formula  space group  system  experiment  method  remark  result
cubic ScK3F6  Ia-3  -  -  r²SCAN+rVV10  -  cell volume per atom 18.2 Å³/atom
triclinic In13Ge2B2As15S64  P1  -  -  r²SCAN+rVV10  -  density ρ 3.41 g/cm3; energy relative to competing phases 90 meV atom⁻¹; cohesive energy per atom 3.40 eV atom⁻¹
triclinic Ta7AuBiLa7O32  P1  -  -  r²SCANh  -  theoretical VBM–CBM gap 2.03 eV
orthorhombic AlCuNi2  Pmma  -  -  r²SCAN  -  compression modulus 188 GPa
anti-CdCl2-type yttrium hypocarbide  -  -  -  r²SCAN+rVV10  -  sliding energy barrier 8.90 meV/Å^2; sliding barrier ΔE_slide (larger value if there are two inequivalent gaps) 8.90 meV/Å^2
epsilon-SnCu3  Pmmn  -  volume = 14.05 Å³/atom (diffraction)  r²SCAN+rVV10  -  cell volume per atom 13.8 Å³/atom
hexagonal Be3Cu2Ni4Si3  P63/mmc  -  -  r²SCAN  -  net magnetic moment μ 0.00 μ_B/atom
tetragonal ZnCdMg2Te4  P-42m  neutral Te vacancy (VTe), Te-rich chemical potentials  -  r²SCAN+rVV10  -  formation enthalpy 3.14 eV
Hf2Pt2SnGe  Pmn21  -  -  r²SCAN+rVV10  -  cell volume per atom 18.0 Å³/atom
tetragonal Gd3Si6N11  P4bm  -  -  r²SCAN  -  compression modulus 156 GPa
Ca2Pt(OH)2S2  C2/m  -  -  r²SCAN  -  net magnetic moment μ 0.00 μ_B/atom
monoclinic OsIr5Ni10Te32  C2/m  (001) surface plane  -  r²SCAN  on (001), next to Ni and Te  ΔE‡_diss from H2(g) (r²SCAN) 1.23 eV; DFT-r2SCAN transition-state energy for bond cleavage in H2 1.23 eV; r²SCAN co-adsorption energy of adjacent H2 fragments 0.90 eV
tetragonal AlPt2Li  I4/mmm  (001) surface plane  -  r²SCAN+rVV10  -  work function φ 3.54 eV
inverse Heusler CoMn2Si  F-43m  -  -  r²SCAN  -  density ρ 7.30 g/cm3; energy relative to competing phases 71 meV atom⁻¹; cohesive energy per atom 4.28 eV atom⁻¹; total DOS at the Fermi energy 0.46 per eV per atom
cubic ZnMg15S16  I-43m  -  -  r²SCAN  -  high-frequency dielectric constant ε∞ (r2SCAN) 3.85
tetragonal Sn2CuNi11Te2Se2  P4mm  -  -  r²SCAN  the magnetic order is undecided  net magnetic moment μ 0.06 μ_B/atom